Relaxed structures from a DFT study of vanadium (V, which isn't a vacancy) on Mg's site in MgAl2O4 (Fd-3m)

They can include metastable forms and reference structures, such as a clean host or a free molecule. Learned potentials proposed many of the starting structures, and made any amorphous part.

A periodic cell (Al24Mg11O48V, charge +3), relaxed in r2SCAN with forces of up to 0.21 eV/Å left:
84
Lattice="-8.0847 -4.0424 4.0424 -4.0424 4.0424 8.0847 -4.0424 8.0847 -4.0424" pbc="T T T"
Al -4.026 5.945 -2.03
O -5.894 6.206 -1.947
O -4.104 6.222 -0.167
O -5.899 8.001 -0.16
Al -2.109 1.995 0.013
O -10.111 4.035 0.013
Al -7.986 4.06 0.004
Al -6.028 6.081 -0.025
O -3.953 1.895 0.121
O -6.133 4.179 0.091
O -7.958 5.966 0.093
Mg -7.087 1.008 1.027
V -11.111 5.049 1.01
Mg -7.073 9.095 1
O -3.959 0.107 1.911
O -10.211 1.874 1.913
O -2.123 1.892 1.902
O -7.971 4.178 1.887
O -6.131 5.971 1.875
Al -2.113 0.003 2.007
Al -4.063 2.022 2.026
O -12.112 4.044 2.014
Al -6.031 4.046 2.014
O -10.111 6.063 2.004
Al -7.987 6.062 1.996
O -5.966 2.145 2.124
O -4.137 3.929 2.106
O -8.236 7.931 2.1
O -8.169 -0.171 2.176
Mg -5.072 -1.002 3.023
Mg -9.096 3.057 3.027
Mg -5.026 7.047 3.028
O -4.152 2.131 3.928
O -5.943 3.961 3.914
O -8.246 6.136 3.877
O -10.023 7.93 3.887
O -8.073 -2.036 4.049
O -9.946 -0.171 3.953
Al -8.075 0.105 4.048
Al -6.06 2.06 4.029
Al -4.038 4.033 4.01
Al -8.096 8.038 4.026
O -7.976 1.954 4.146
Al -12.118 4.061 4.135
Al -10.126 6.062 4.141
O -6.185 0.12 4.156
O -10.235 4.179 4.152
O -12.028 5.967 4.166
O -6.175 8.124 4.16
O -7.968 9.959 4.156
Mg -11.095 1.008 5.036
Mg -7.073 5.051 5.05
Mg -11.123 9.095 5.051
O -7.966 0.12 5.937
O -6.179 1.953 5.944
O -7.963 8.123 5.947
Al -6.075 0.106 6.046
O -3.916 4.148 5.954
O -12.032 4.179 5.989
O -10.247 5.97 5.994
Al -8.093 2.06 6.062
Al -10.108 4.045 6.092
Al -12.148 6.08 6.096
Al -6.044 8.029 6.079
O -9.998 2.145 6.157
O -8.208 3.961 6.18
O -5.899 6.122 6.222
O -14.07 6.205 6.228
O -12.283 8 6.224
Mg -9.098 -1.002 7.051
Mg -5.049 3.033 7.073
Mg -9.093 7.047 7.098
O -8.195 2.131 7.97
O -10.016 3.928 7.986
O -12.29 6.221 8.018
Al -10.097 2.022 8.06
Al -8.112 4.034 8.085
Al -14.153 5.947 8.098
O -10.211 0.107 8.162
O -12.002 1.895 8.168
O -6.168 4.148 8.207
Al -10.116 0.002 10.006
O -10.221 1.891 10
Al -12.11 1.995 10.012

A periodic cell (Al24Mg11O48V, charge +1, atomic moments summing to 1.9 μB), relaxed in r2SCAN with forces of up to 0.18 eV/Å left:
84
Lattice="-8.0847 -4.0424 4.0424 -4.0424 4.0424 8.0847 -4.0424 8.0847 -4.0424" pbc="T T T"
Al -4.038 6.026 -2.023
O -5.937 6.183 -1.921
O -10.012 3.944 -0.094
O -4.14 6.185 -0.126
O -5.937 7.98 -0.125
Al -2.05 2.014 -0.002
Al -8.051 4.045 0
Al -6.055 6.065 -0.007
O -3.936 1.908 0.112
O -6.161 4.157 0.103
O -7.973 5.955 0.102
Mg -7.076 1.009 1.012
V -11.116 5.052 1.008
Mg -7.071 9.092 1.008
O -3.936 0.109 1.906
O -10.215 1.905 1.909
O -2.125 1.907 1.904
O -7.976 4.157 1.904
O -6.16 5.957 1.901
Al -2.051 0.001 2.016
Al -4.047 2.022 2.022
Al -6.052 4.041 2.018
Al -8.051 6.06 2.012
O -8.188 -0.127 2.139
O -5.957 2.133 2.126
O -12.218 3.947 2.11
O -4.146 3.931 2.121
O -10.01 6.157 2.11
O -8.204 7.96 2.123
Mg -5.052 -1.003 3.022
Mg -9.09 3.033 3.033
Mg -5.044 7.065 3.029
O -8.176 -1.929 3.946
O -9.983 -0.127 3.934
O -4.149 2.128 3.931
O -5.95 3.94 3.926
O -8.208 6.164 3.915
O -10.001 7.96 3.918
Al -8.082 0.032 4.04
Al -6.06 2.031 4.034
Al -4.042 4.037 4.031
Al -8.085 8.073 4.037
O -7.972 1.918 4.149
Al -12.123 4.046 4.07
O -10.22 4.157 4.149
O -12.02 5.956 4.15
Al -10.11 6.061 4.074
O -6.177 0.108 4.15
O -6.172 8.175 4.152
O -7.972 9.99 4.151
Mg -11.11 1.009 5.045
Mg -7.073 5.052 5.05
Mg -11.116 9.093 5.052
O -7.97 0.109 5.946
O -6.176 1.915 5.947
O -12.019 4.156 5.96
O -3.926 4.151 5.955
O -10.222 5.957 5.962
O -7.971 8.176 5.951
Al -6.065 0.031 6.056
Al -8.088 2.032 6.061
Al -10.104 4.04 6.07
Al -12.13 6.065 6.07
Al -6.058 8.07 6.065
O -9.996 2.132 6.167
O -8.196 3.94 6.173
O -14.044 6.181 6.186
O -5.939 6.161 6.183
O -12.248 7.979 6.186
Mg -9.1 -1.004 7.069
Mg -5.057 3.027 7.065
Mg -9.093 7.065 7.079
O -8.192 2.13 7.972
O -10 3.93 7.977
O -12.25 6.185 7.983
Al -10.101 2.022 8.075
Al -8.091 4.04 8.08
Al -14.147 6.027 8.086
O -10.215 0.11 8.185
O -12.012 1.905 8.187
O -6.166 4.151 8.196
O -10.218 1.905 9.999
Al -10.107 0 10.07
Al -12.124 2.015 10.071

A periodic cell (Al24Mg11O48V, charge -1, atomic moments summing to 3.2 μB), relaxed in r2SCAN with forces of up to 0.30 eV/Å left:
84
Lattice="-8.0847 -4.0424 4.0424 -4.0424 4.0424 8.0847 -4.0424 8.0847 -4.0424" pbc="T T T"
Al -4.038 6.088 -2.033
Al -6.071 8.074 -2.015
O -5.958 6.159 -1.911
O -9.891 3.829 -0.135
O -4.152 6.167 -0.104
O -5.957 7.971 -0.097
Al -2.094 2.032 -0.013
Al -8.05 4.027 -0.002
Al -6.045 6.062 0
O -3.974 1.896 0.12
O -6.144 4.139 0.116
O -7.912 5.94 0.12
V -11.028 5.244 0.811
Mg -7.051 0.999 1.018
Mg -7.07 9.096 1.005
O -3.976 0.073 1.942
O -10.211 1.899 1.902
O -2.174 1.901 1.912
O -7.938 4.146 1.917
O -6.146 5.946 1.923
Al -4.062 1.991 2.042
Al -6.049 4.039 2.025
Al -8.056 6.063 2.03
Al -10.09 8.085 2.022
O -8.207 -0.096 2.111
O -5.956 2.132 2.14
O -4.15 3.918 2.138
O -8.171 7.988 2.134
O -12.281 3.905 2.155
O -9.899 6.195 2.228
Mg -9.123 3.062 2.993
Mg -5.045 7.081 3.029
Mg -5.134 -1.098 3.118
O -8.37 -1.844 3.865
O -10.046 -0.079 3.919
O -4.157 2.13 3.944
O -5.946 3.932 3.94
O -9.984 7.99 3.942
Al -8.112 0.026 4.026
Al -12.12 4.048 4.016
Al -4.032 4.028 4.043
O -8.156 6.19 3.96
Al -8.077 8.093 4.042
O -7.998 1.939 4.15
Al -6.072 2.039 4.055
Al -10.082 6.064 4.058
O -6.163 8.192 4.146
O -7.961 9.992 4.142
O -6.188 0.174 4.157
O -10.205 4.149 4.165
O -12.001 5.954 4.157
Mg -11.114 9.1 5.047
Mg -11.135 1.015 5.063
Mg -7.083 5.032 5.052
O -7.973 0.113 5.943
O -12.008 4.142 5.945
O -7.98 8.206 5.948
O -6.174 1.933 5.97
O -3.922 4.154 5.953
O -10.199 5.946 5.956
Al -8.083 2.022 6.063
Al -10.106 4.034 6.059
Al -12.112 6.053 6.055
O -5.998 6.185 6.14
Al -14.122 8.076 6.062
Al -6.078 8.09 6.058
O -9.999 2.121 6.171
O -8.201 3.926 6.182
O -14.018 6.155 6.155
O -12.204 7.963 6.157
Mg -9.076 -1.051 7.041
Mg -5.038 3.058 7.106
Mg -9.089 7.078 7.061
O -8.2 2.116 7.966
O -10.004 3.916 7.966
O -12.186 6.135 7.956
Al -10.107 1.998 8.065
Al -8.106 4.018 8.107
Al -14.121 6.043 8.078
O -10.208 0.081 8.174
O -12.025 1.895 8.178
O -6.216 4.149 8.197
O -10.22 1.898 9.931
Al -12.145 2.03 10.087

A periodic cell (Al24Mg11O48V, charge -3, atomic moments summing to 2 μB), relaxed in r2SCAN with forces of up to 0.37 eV/Å left:
84
Lattice="-8.0847 -4.0424 4.0424 -4.0424 4.0424 8.0847 -4.0424 8.0847 -4.0424" pbc="T T T"
Al -4.026 6.11 -2.003
Al -6.147 8.035 -1.983
O -5.967 6.14 -1.852
O -9.951 3.917 -0.159
O -4.139 6.18 -0.078
O -5.971 7.976 -0.073
Al -2.051 1.903 -0.004
Al -8.108 4.08 0.003
Al -6.063 6.076 0.024
O -3.999 1.872 0.118
O -6.179 4.164 0.115
O -7.955 5.98 0.136
V -11.246 5.458 0.862
Mg -7.087 0.999 1.039
Mg -7.093 9.16 0.986
O -2.251 1.822 1.924
O -7.962 4.184 1.928
O -6.16 5.974 1.927
O -4.114 0.06 2.004
O -10.177 1.917 1.951
Al -4.109 1.965 2.019
Al -6.064 4.057 2.012
Al -8.072 6.111 2.049
O -8.181 -0.165 2.11
Al -10.059 -0.01 2.06
O -5.995 2.165 2.132
O -4.165 3.931 2.059
Al -10.01 8.221 2.108
O -12.281 3.915 2.163
O -9.884 6.298 2.24
O -8.1 8.05 2.207
Mg -9.073 3.06 3.044
Mg -5.042 7.099 3.049
Mg -5.311 -1.107 3.184
O -8.609 -2.922 3.556
O -4.133 2.167 3.863
O -5.93 3.984 3.897
Al -3.955 4.02 3.937
O -9.959 -0.198 3.958
Al -12.122 4.076 4.011
Al -10.076 6.11 4.049
O -8.144 6.215 3.983
O -9.923 8.051 4.019
Al -6.023 2.126 4.105
Al -8.031 8.131 4.094
Al -7.878 -0.139 4.171
O -7.926 1.954 4.183
O -10.199 4.181 4.153
O -11.991 5.978 4.164
O -6.136 8.243 4.173
O -7.94 10.041 4.187
O -5.959 0.343 4.299
Mg -11.07 0.982 5.023
Mg -11.141 9.161 5.03
Mg -7.073 5.035 5.052
O -3.797 3.972 5.724
O -12.01 4.163 5.942
O -6.093 2.113 6.037
O -10.199 5.969 5.959
Al -14.102 8.039 5.977
O -7.949 8.241 5.996
O -7.83 0.311 6.11
Al -8.023 2.11 6.085
O -9.996 2.157 6.122
Al -10.113 4.05 6.052
Al -12.101 6.074 6.06
O -6.042 6.229 6.093
O -8.23 3.973 6.186
O -13.977 6.144 6.157
O -12.193 7.974 6.151
Mg -8.961 -1.098 6.834
Mg -9.085 7.097 7.076
Mg -4.951 3.285 7.179
O -10.124 0.063 8.015
Al -10.111 1.964 8.015
O -8.266 2.149 7.974
O -10.066 3.928 7.951
O -12.201 6.185 7.981
O -12.004 1.878 8.141
Al -14.127 6.112 8.1
Al -8.202 4.004 8.169
O -6.423 3.951 8.326
O -10.179 1.823 9.871
Al -12.099 1.925 10.132

A periodic cell (Al24Mg11O48V, charge -2, atomic moments summing to 3.7 μB), relaxed in r2SCAN with forces of up to 0.29 eV/Å left:
84
Lattice="-8.0847 -4.0424 4.0424 -4.0424 4.0424 8.0847 -4.0424 8.0847 -4.0424" pbc="T T T"
Al -4.041 6.081 -2.02
Al -6.076 8.07 -2.009
O -5.968 6.147 -1.901
O -9.935 3.869 -0.177
O -4.151 6.155 -0.083
O -5.963 7.967 -0.083
Al -2.072 2.007 -0.025
Al -8.091 4.052 0
Al -6.045 6.06 0.003
O -3.975 1.886 0.107
O -6.156 4.142 0.113
O -7.907 5.95 0.128
Mg -7.062 1.003 1.015
V -11.117 5.324 1.006
Mg -7.078 9.105 0.997
O -3.99 0.055 1.943
O -10.214 1.899 1.908
O -2.214 1.885 1.903
O -7.932 4.15 1.916
O -6.141 5.947 1.927
Al -4.073 1.979 2.028
Al -6.049 4.037 2.011
Al -8.037 6.071 2.046
Al -10.101 8.069 2.021
O -8.205 -0.102 2.097
O -5.958 2.135 2.123
O -4.153 3.914 2.113
O -8.163 8.003 2.145
O -12.3 3.869 2.187
O -9.828 6.199 2.294
Mg -9.137 3.081 2.985
Mg -5.053 7.086 3.037
Mg -5.165 -1.121 3.135
O -8.367 -1.909 3.756
O -10.026 -0.102 3.917
O -4.16 2.128 3.923
O -5.94 3.936 3.919
Al -8.083 -0.034 4.039
Al -6.075 2.049 4.049
Al -4.011 4.015 4.009
Al -12.122 4.051 4.031
O -8.131 6.203 3.991
O -9.977 8.003 3.959
Al -8.074 8.098 4.049
O -6.172 0.2 4.148
O -7.994 1.947 4.128
Al -10.077 6.071 4.085
O -6.162 8.212 4.147
O -10.206 4.15 4.19
O -11.995 5.95 4.215
O -7.968 9.989 4.154
Mg -7.077 5.015 5.046
Mg -11.125 9.105 5.044
Mg -11.108 1.002 5.061
O -3.923 4.13 5.893
O -7.975 0.2 5.95
Al -8.074 2.049 6.047
O -6.155 1.955 5.968
O -12.01 4.142 5.967
O -10.196 5.946 5.981
Al -14.132 8.071 6.046
O -7.976 8.212 5.96
Al -10.111 4.036 6.073
Al -12.119 6.06 6.077
O -6.016 6.189 6.106
Al -6.069 8.088 6.055
O -10 2.135 6.164
O -8.204 3.935 6.182
O -14.023 6.148 6.155
O -12.205 7.967 6.159
Mg -8.988 -1.121 6.957
Mg -5.007 3.086 7.116
Mg -9.086 7.085 7.069
Al -10.095 1.978 8.049
O -8.2 2.128 7.963
O -10.01 3.914 7.97
O -12.205 6.155 7.971
O -10.179 0.055 8.132
O -12.016 1.886 8.148
Al -8.113 4.015 8.111
Al -14.142 6.082 8.082
O -6.23 4.131 8.2
O -10.219 1.886 9.908
Al -12.147 2.006 10.05

A periodic cell (Al24Mg11O48V, atomic moments summing to 2.7 μB), relaxed in r2SCAN with forces of up to 0.22 eV/Å left:
84
Lattice="-8.0847 -4.0424 4.0424 -4.0424 4.0424 8.0847 -4.0424 8.0847 -4.0424" pbc="T T T"
Al -4.051 6.04 -2.023
O -5.974 6.15 -1.907
O -9.985 3.874 -0.164
O -4.159 6.158 -0.107
O -5.962 7.965 -0.114
Al -2.031 2.02 -0.004
Al -8.079 4.028 -0.012
Al -6.069 6.055 -0.006
O -3.941 1.912 0.108
O -6.178 4.145 0.111
O -7.986 5.946 0.115
Mg -7.071 1.007 1.007
Mg -7.074 9.098 0.993
V -11.075 5.056 1.05
O -3.949 0.107 1.911
O -10.214 1.906 1.908
O -2.133 1.903 1.907
O -7.989 4.159 1.904
O -6.168 5.948 1.905
Al -10.101 -0.002 2.022
Al -2.046 -0.018 2.016
Al -4.046 2.02 2.017
Al -6.065 4.038 2.017
Al -8.057 6.081 2.031
O -8.191 -0.107 2.127
O -5.958 2.132 2.129
O -12.288 3.873 2.136
O -4.153 3.931 2.124
O -8.167 7.994 2.138
O -9.941 6.261 2.179
Mg -5.064 -1.015 3.035
Mg -9.092 3.024 3.029
Mg -5.049 7.072 3.022
O -8.219 -1.886 3.904
O -9.996 -0.107 3.932
O -4.154 2.135 3.923
O -5.955 3.935 3.924
O -8.179 6.176 3.944
Al -8.081 0.009 4.042
Al -6.06 2.028 4.043
Al -12.135 4.028 4.042
Al -4.042 4.044 4.031
O -9.984 7.994 3.954
Al -8.074 8.082 4.047
O -10.219 4.16 4.132
O -12.008 5.946 4.135
Al -10.091 6.082 4.065
O -6.166 0.12 4.162
O -7.969 1.917 4.153
O -6.162 8.184 4.153
O -7.968 9.976 4.154
Mg -11.13 9.097 5.048
Mg -11.116 1.007 5.052
Mg -7.066 5.048 5.056
O -12.012 4.145 5.944
O -3.928 4.151 5.936
O -7.961 0.12 5.956
O -6.161 1.936 5.961
O -10.217 5.948 5.954
O -7.97 8.185 5.96
Al -6.04 0.045 6.082
Al -8.079 2.028 6.062
Al -10.105 4.039 6.056
Al -12.128 6.055 6.054
O -14.029 6.152 6.15
O -9.994 2.132 6.164
O -8.199 3.935 6.167
O -5.953 6.174 6.169
O -12.236 7.965 6.161
Mg -9.089 -1.014 7.058
Mg -5.023 3.054 7.1
Mg -9.1 7.072 7.073
O -8.2 2.135 7.968
O -9.999 3.931 7.969
O -12.229 6.158 7.964
Al -10.106 2.02 8.077
Al -8.092 4.044 8.081
Al -14.145 6.04 8.072
O -10.212 0.107 8.174
O -12.014 1.912 8.181
O -6.188 4.151 8.194
O -10.215 1.903 9.99
Al -10.106 -0.017 10.078
Al -12.126 2.02 10.091

A periodic cell (Al24Mg11O48V, charge +2, atomic moments summing to 0.9 μB), relaxed in r2SCAN with forces of up to 0.12 eV/Å left:
84
Lattice="-8.0847 -4.0424 4.0424 -4.0424 4.0424 8.0847 -4.0424 8.0847 -4.0424" pbc="T T T"
Al -4.034 5.973 -2.027
O -5.915 6.189 -1.936
O -5.912 7.989 -0.15
O -4.122 6.197 -0.15
Al -2.073 2.007 0.015
O -10.078 3.977 -0.023
Al -8.03 4.047 0.011
Al -6.041 6.07 -0.018
O -3.939 1.902 0.118
O -6.156 4.164 0.098
O -7.966 5.956 0.094
Mg -7.08 1.008 1.022
V -11.119 5.048 1.008
Mg -7.071 9.089 1.001
O -3.941 0.109 1.91
O -10.215 1.881 1.911
O -2.122 1.895 1.909
O -7.976 4.167 1.9
O -6.154 5.964 1.886
Al -2.076 -0.002 2.004
Al -4.054 2.022 2.025
Al -6.044 4.044 2.018
O -10.08 6.119 2.046
Al -8.029 6.059 1.997
O -5.961 2.139 2.129
O -4.144 3.93 2.118
O -12.153 3.976 2.051
O -8.224 7.943 2.11
O -8.178 -0.146 2.161
Mg -5.06 -0.999 3.022
Mg -9.095 3.041 3.032
Mg -5.036 7.051 3.027
O -9.965 -0.147 3.948
O -4.152 2.131 3.931
O -5.948 3.951 3.922
O -8.237 6.144 3.889
O -10.017 7.944 3.902
O -8.113 -1.971 4.015
Al -8.08 0.074 4.046
Al -6.061 2.047 4.035
Al -4.042 4.037 4.025
Al -8.094 8.048 4.032
Al -12.116 4.047 4.098
Al -10.129 6.062 4.099
O -6.182 0.116 4.155
O -7.975 1.937 4.151
O -10.227 4.168 4.151
O -12.032 5.956 4.158
O -6.176 8.14 4.157
O -7.972 9.966 4.154
Mg -11.105 1.008 5.046
Mg -7.074 5.053 5.051
Mg -11.125 9.089 5.055
O -7.971 0.116 5.943
O -6.179 1.936 5.948
O -7.969 8.138 5.949
O -12.028 4.164 5.972
O -3.927 4.152 5.959
O -10.239 5.963 5.973
Al -6.073 0.075 6.053
Al -8.092 2.047 6.065
Al -10.108 4.043 6.084
Al -12.143 6.068 6.084
Al -6.052 8.042 6.075
O -9.998 2.139 6.167
O -8.203 3.951 6.178
O -5.913 6.136 6.212
O -14.061 6.189 6.21
O -12.276 7.987 6.215
Mg -9.104 -0.999 7.066
Mg -5.055 3.028 7.07
Mg -9.099 7.051 7.091
O -8.195 2.13 7.974
O -10.009 3.929 7.984
O -12.276 6.197 8.003
Al -10.101 2.021 8.073
Al -8.101 4.037 8.084
Al -14.153 5.974 8.092
O -10.215 0.107 8.187
O -12.009 1.903 8.188
O -6.166 4.152 8.199
O -10.217 1.896 10.004
Al -10.122 -0.002 10.053
Al -12.11 2.008 10.054

A periodic cell (Al52Mg25O104V, charge +3), relaxed in r2SCAN:
182
Lattice="12.1271 4.0424 0 4.0424 0 12.1271 0 -12.1271 4.0424" pbc="T T T"
Mg 9.118 1.013 1.004
O 10.025 -2.169 1.933
O 1.903 -2.133 1.895
O 4.157 0.11 1.901
O 12.243 0.075 1.902
Al 2.035 -4.077 2.025
Al 8.106 -2.038 2.036
Al 6.115 -0.02 2.03
Al 12.139 1.915 2.007
O 3.927 -4.157 2.129
O 6.19 -1.916 2.129
O 8.013 -0.117 2.13
O 10.275 2.187 2.095
Mg 7.043 -5.051 3.029
Mg 3.041 -1.024 3.042
Mg 11.11 -1.014 3.033
O 6.157 -8.206 3.938
O 3.925 -5.953 3.938
O 2.127 -4.138 3.925
O 7.996 -1.912 3.937
O 6.193 -0.104 3.923
O 12.055 2.187 3.875
Al 8.052 -8.089 4.033
Al 2.033 -6.032 4.042
O 10.274 -4.208 3.971
Al 4.05 -4.036 4.044
Al 6.076 -2.023 4.046
Al 8.11 0.003 4.035
Al 10.123 2.032 4.034
Al 10.003 -6.072 4.058
O 12.141 -6.077 4.053
Al 12.138 -3.942 4.059
O 4.159 -2.126 4.148
O 1.897 0.119 4.149
O 10.029 0.139 4.138
O 8.231 1.929 4.126
O 4.152 -10.235 4.162
O 1.902 -7.98 4.169
O 10.002 -7.962 4.164
O 8.162 -6.172 4.159
O 5.953 -3.928 4.156
O 12.241 -2.103 4.164
Mg 5.049 1 5.033
V 1.013 -11.12 5.052
Mg 5.039 -7.079 5.055
Mg 9.102 -3.042 5.059
Mg 13.139 1.024 5.052
O 5.986 -10.229 5.95
O 5.957 -2.125 5.95
O 8.217 0.129 5.933
O 10.021 1.938 5.93
O 8.166 -7.967 5.951
O 9.997 -6.177 5.951
O 1.906 -6.143 5.958
O 4.149 -3.924 5.951
O 12.242 -3.934 5.953
O 2.011 -10.12 6.053
Al 4.145 -10.125 6.053
O 3.876 -8.256 6.139
Al 10.005 -8.071 6.054
O 12.137 -8.074 6.053
Al 2.008 -7.984 6.059
Al 8.045 -6.047 6.08
Al 6.054 -4.032 6.067
Al 4.047 -2.025 6.057
Al 12.112 -1.982 6.084
Al 10.115 0.017 6.064
Al 14.15 4.03 6.099
O 6.153 -5.952 6.176
O 7.972 -4.151 6.183
O 2.129 -1.904 6.178
O 10.213 -1.904 6.173
O 3.924 -0.107 6.161
O 12.018 -0.09 6.179
Mg 7.096 -1.007 7.035
Mg 7.077 -9.099 7.082
Mg 3.036 -5.024 7.08
Mg 11.093 -5.03 7.1
O 3.875 -10.036 7.917
O 2.094 -8.254 7.922
O 10.27 -8.16 7.919
O 7.967 -5.957 7.979
O 6.163 -4.152 7.982
O 3.937 -1.906 7.974
O 12.011 -1.91 7.98
O 10.21 -0.101 7.979
Al 4.03 -8.098 8.07
Al 6.045 -6.067 8.078
Al 8.068 -4.034 8.099
Al 10.093 -2.005 8.097
Al 4.041 -0.014 8.054
Al 12.127 0.008 8.098
Al 14.149 2.012 8.095
Al 2.006 -10.119 8.188
Al 12.134 -8.073 8.189
O 5.924 -7.994 8.165
O 4.124 -6.201 8.172
O 12.239 -6.18 8.197
O 9.978 -3.915 8.216
O 8.173 -2.108 8.218
O 5.96 0.11 8.156
O 14.038 0.109 8.203
O 12.242 1.913 8.207
Mg 9.103 -7.071 9.091
Mg 5.049 -3.027 9.102
Mg 13.133 -3.039 9.089
Mg 9.089 1.014 9.103
O 4.132 -8.005 9.961
O 12.234 -7.972 10.03
O 5.933 -6.198 9.976
O 14.029 -6.18 10.027
O 8.171 -3.913 10.019
O 9.975 -2.112 10.022
Al 6.06 0.008 9.998
O 4.169 0.116 9.999
O 12.243 0.105 10.005
O 14.045 1.903 10.005
Al 8.1 -10.095 10.086
Al 6.059 -8.095 10.083
Al 4.03 -6.087 10.092
Al 12.108 -6.05 10.147
Al 10.097 -4.032 10.125
Al 8.077 -2.015 10.115
Al 14.148 -0.014 10.107
Al 12.136 2.015 10.106
O 6.178 -10 10.18
O 7.974 -8.194 10.198
O 10.212 -5.948 10.221
O 3.937 -4.17 10.214
O 12.019 -4.151 10.226
O 14.256 -1.933 10.218
O 10.219 2.124 10.223
O 6.142 -1.859 10.268
O 7.924 -0.08 10.271
Mg 3.033 -9.091 11.116
Mg 11.113 -9.101 11.15
Mg 7.069 -5.096 11.097
Mg 11.158 -1.034 11.124
Mg 15.151 3.02 11.107
O 7.977 -10.001 12.003
O 6.166 -8.208 12
O 14.267 -8.193 12.035
O 3.936 -5.993 12.013
O 12.015 -5.955 12.04
O 10.213 -4.148 12.03
O 14.269 -0.131 12.027
O 12.033 2.138 12.024
Al 6.082 -10.101 12.078
Al 8.086 -8.085 12.117
Al 10.095 -6.065 12.139
Al 4.036 -4.095 12.11
Al 12.129 -4.053 12.148
Al 6.055 -2.133 12.131
Al 14.158 -2.048 12.133
O 7.922 -1.862 12.051
O 6.054 0.006 12.138
Al 8.195 0.001 12.138
Al 10.139 2.021 12.116
O 4.163 -10.223 12.207
O 9.991 -7.975 12.24
O 8.187 -6.181 12.237
O 5.952 -3.975 12.233
O 4.163 -2.139 12.241
O 10.037 0.103 12.241
O 14.056 -3.966 12.268
O 12.259 -2.156 12.26
Mg 5.061 -7.098 13.143
Mg 9.09 -3.028 13.144
Mg 13.141 -7.076 13.155
O 5.952 -10.228 14.036
Al 4.06 -10.121 14.048
O 8.188 -7.983 14.033
O 9.987 -6.181 14.044
Al 10.098 -8.088 14.142
Al 8.087 -6.074 14.146
O 12.263 -3.959 14.068
Al 14.159 -4.061 14.162
O 3.971 -8.256 14.318
O 12.015 -8.193 14.269
O 6.169 -5.971 14.268
O 14.318 -5.992 14.318
Mg 7.086 -9.088 15.152
